First-principles data

## TmZn (space group Pm-3m)
r2SCANh results
volume: 21.4 Å³ per atom
measured: volume 21.70 Å³/atom (diffraction)

## K2Si2O5 (space group Cc, #9)
LDA results
volume: 14.6 Å³ per atom
measured: volume 15.15 Å³/atom (150 K, diffraction)